When Ga1 Mg1 [Cmcm, no. 63] is calculated with SCAN, the electronic density of states near the Fermi level (within about 0.4 eV) is 0.285 states/eV per atom.

When a neutral Ca-on-Sn antisite (5-fold site) in Ca2Pt4AuSn3 [P-4m2] (30-atom cell, from the pure elements) is calculated with r2SCAN+rVV10, the formation energy E<sub>f</sub> is 0.70 eV.

We ran r2SCAN on the (100) facet of Sb3 Sc2 Y1 [I4/mmm, no. 139] (4.2 Å thin film) and found that its ionization energy is 4.65 eV.

We ran optB88-vdW on Cu7 Ni2 [P-62m, no. 189] (remark: doubtful: it includes the strain energy of another functional's geometry) and found that its enthalpy of formation is 0.07 eV/atom.

We ran r2SCAN on the (001) surface of K4InBr5 [I4/m] (13.1 Å film) and found that its surface energy γ is 0.12 J m-2.

When the (11-20) facet of Pb4 S1 Se2 Te1 [R3m, no. 160] (4.3 Å thin film) is calculated with HSE03, the electron affinity is 3.14 eV.

We ran r2SCAN on vanadium substituting for hafnium (site 1 of 2) in ordered Hf<sub>0.75</sub>Zr<sub>0.25</sub>O<sub>2</sub> [C2/m, no. 12] (1 of 12 replaced) (remark: doubtful) and found that its calculated largest gap near E<sub>F</sub> is 1.135 eV.

When the (11-20) facet of C2 Se1 Te1 Zr4 [P-6m2, no. 187] (6.9 Å thin film) is calculated with PBEsol, the electronic density of states near the Fermi level (within about 0.2 eV) is 0.593 states/eV per atom.

When CoRh3Pt2Al8 [Cm] is calculated with LDA (remark: doubtful: it includes the strain energy of another functional's geometry), the enthalpy of formation is -0.88 eV/atom.

When the (10-11) facet of Ir6 Ta7 [R-3m, no. 166] (8.9 Å thin film) is calculated with HSE03 (remark: doubtful: it includes the strain energy of another functional's geometry), the surface energy γ is 3.01 J m-2.

We ran HSE06 on the (11-20) facet of Ge4 S2 Sn1 Te3 [R3m, no. 160] (6.1 Å thin film) and found that its calculated direct band gap is 1.250 eV.

We ran DD-r2SCANH on iron substituting for germanium in alpha-quartz GeO<sub>2</sub> (1 of 9 replaced) and found that its calculated largest gap near E<sub>F</sub> is 3.876 eV, its calculated energy gap between occupied and unoccupied states is 3.876 eV, its total magnetization of the cell is 4 Bohr magnetons and its maximum local spin moment is 3.491 Bohr magnetons. Experiment gives undoped GeO2 (hexagonal, quartz type, P3121) a band gap of 6.6 eV.

When a neutral Pt vacancy (5-fold site) in Sr3Pt4Ga7 [P-1] (28-atom cell) is calculated with MS1, the electronic density of states near the Fermi level (within about 0.4 eV) is 0.426 states/eV per atom.

We ran LDA on Au1 Sb4 Te7 [P-3m1, no. 164] and found that its electronic density of states near the Fermi level (within about 0.4 eV) is 0.361 states/eV per atom.

When Fe1 Si1 Ti1 [Pnma, no. 62] is calculated with HSE06, the electronic density of states near the Fermi level (within about 0.4 eV) is 0.130 states/eV per atom.

When a neutral calcium-on-aluminum antisite defect (site 2 of 4) in ordered Ba<sub>0.25</sub>Ca<sub>0.75</sub>Al<sub>2</sub> [P3m1, no. 156] (36-atom supercell) is calculated with HSEsol, the electronic density of states near the Fermi level (within about 0.4 eV) is 0.406 states/eV per atom.

We ran OFR2 on Nb4NiAs [P4/mcc] and found that its electronic density of states near the Fermi level (within about 0.4 eV) is 0.867 states/eV per atom.

We ran r2SCAN+rVV10 on manganese substituting for niobium in fergusonite LuNbO<sub>4</sub> (1 of 4 replaced) and found that its calculated largest gap near E<sub>F</sub> is 1.677 eV and its calculated energy gap between occupied and unoccupied states is 1.677 eV.

When the (110) facet of Cr1 Nb2 Ru1 [P4/mmm, no. 123] (6.6 Å thin film) is calculated with mBEEF (remark: doubtful: it includes the strain energy of another functional's geometry), the surface energy γ is 2.56 J m-2.

When silver substituting for platinum in In1 Mg1 Pt2 [P4/mmm, no. 123] (1 of 16 replaced) is calculated with HSE12s, the electronic density of states near the Fermi level (within about 0.4 eV) is 0.283 states/eV per atom.

When a neutral carbon interstitial defect in Ir1 Rh1 [R-3m, no. 166] (32-atom supercell) is calculated with r2SCAN+D3(BJ)-ATM, the electronic density of states near the Fermi level (within about 0.4 eV) is 1.089 states/eV per atom.

When the (001) facet of Ge2 Ni1 Sr1 [Cmcm, no. 63] (6.3 Å thin film) is calculated with r2SCAN, the work function φ is 3.66 eV.

We ran OFR2 on the (0001) surface of Ru [R-3m] (17.1 Å film) and found that its work function φ is 4.98 eV. As measured, Ru (P63/mmc) has a work function of 5.4 eV ((0001) face).

We ran MACE-MPA-0 (machine-learned potential) on Nb3 Ta1 Ti1 [C2/m, no. 12] and found that its lowest zone-center optical phonon frequency (negative if imaginary) is 86.95 cm⁻¹.

We ran r2SCAN on Nb substituting for V in TiV2Si6 [C222] (1 in 8) and found that its cell length a is 4.625 Å, its cell parameter along the b axis is 7.982 Å, its lattice parameter c is 6.411 Å, its average distance from the impurity site to the 10 nearest atoms is 2.656 Å and its volume change per atom is 1.440 %.

When the (100) facet of Al1 Ga1 La1 Zn2 [Imm2, no. 44] (10.5 Å thin film) is calculated with HSE06, the work function φ is 3.86 eV.

When the (110) surface of CeSi2 [I41/amd] (5.7 Å film) is calculated with r2SCAN+SOC (remark: doubtful: it includes the strain energy of another functional's geometry), the surface energy γ is 1.03 J m-2.

We ran PBEsol on Pd substituting for Ca in CaF2 [Fm-3m] (1 in 8) and found that its total magnetization of the cell is 2 Bohr magnetons and its maximum local spin moment is 1.444 Bohr magnetons.

When a neutral Si vacancy (next to 4 Ge) in Si4CGe3 [Pmm2] (32-atom cell) is calculated with r2SCAN, the average outward breathing displacement of the defect's nearest neighbours is -0.301 Å and the largest host-atom relaxation distance is 0.416 Å.

We ran r2SCAN+D3(BJ) on Hf3ZrSn2S4Se8 [Cm] and found that its enthalpy of formation is -1.26 eV/atom.

We ran PBEsol on TiNiSi-type TiPtGe and found that its Θ<sub>D</sub> (elastic) is 360.6 K.

When tin substituting for zirconium in S1 Zr1 [I4<sub>1</sub>md, no. 109] (1 of 18 replaced) is calculated with MS1, the calculated energy gap between occupied and unoccupied states is 0.000 eV.